Computed values

tetragonal MgTaIr2 (space group P4/mmm)
functional: SevenNet-l3i5 (machine-learned potential)
volume: 16.4 Å³ per atom

triclinic TaNb7AlGaGe2 (space group P1)
functional: r²SCAN
volume: 17.0 Å³ per atom

tetragonal KNaAl2Si2 (space group P4mm)
functional: LDA
volume: 21.9 Å³ per atom

rhombohedral Ru2CoAl4 (space group R-3m), under uniaxial strain of -2% in the [11-20] direction
functional: PBEsol
volume: 13.9 Å³ per atom

hexagonal Na3Sr3AsSb2 (space group P-62m)
functional: r2SCAN+SOC
volume: 30.4 Å³ per atom

tetragonal InLa2Zn3Al4 (space group P-4m2)
functional: LDA
volume: 19.6 Å³ per atom

triclinic MgBiSbF12 (space group P1), (001)-plane biaxial strain: +3%
functional: PET-OMat-S+D3(BJ) (machine-learned potential)
volume: 14.8 Å³ per atom

SrAgIn (space group Imm2)
functional: HSE06
volume: 28.1 Å³ per atom

tetragonal TaSn (space group I4/mmm)
functional: vdW-DF3-opt1
volume: 22.2 Å³ per atom

orthorhombic SnGe5C2 (space group Cmm2)
functional: WC
volume: 18.1 Å³ per atom

tetragonal MgAg2SiSe4 (space group I-42m)
functional: LDA
volume: 24.1 Å³ per atom

tetragonal La2Rh4NiPdB2 (space group I4/mmm), under uniaxial strain of -3% in the [001] direction
functional: r2SCAN+rVV10+SOC
volume: 14.9 Å³ per atom

cubic AuPd2 (space group Fm-3m)
functional: rev-vdW-DF2
volume: 19.1 Å³ per atom

tetragonal Ga2Se2Te (space group I41md)
functional: r²SCAN
volume: 29.2 Å³ per atom
experimental value: volume = 28.26 Å³/atom (diffraction)

Li2GeO3 (space group P212121)
functional: SevenNet-0 (machine-learned potential)
volume: 11.5 Å³ per atom
experimental value: Li2GeO3 (Cmc21): volume = 10.66 Å³/atom (diffraction)

TaRhPdAg (space group Pmmm)
functional: r²SCAN
volume: 15.6 Å³ per atom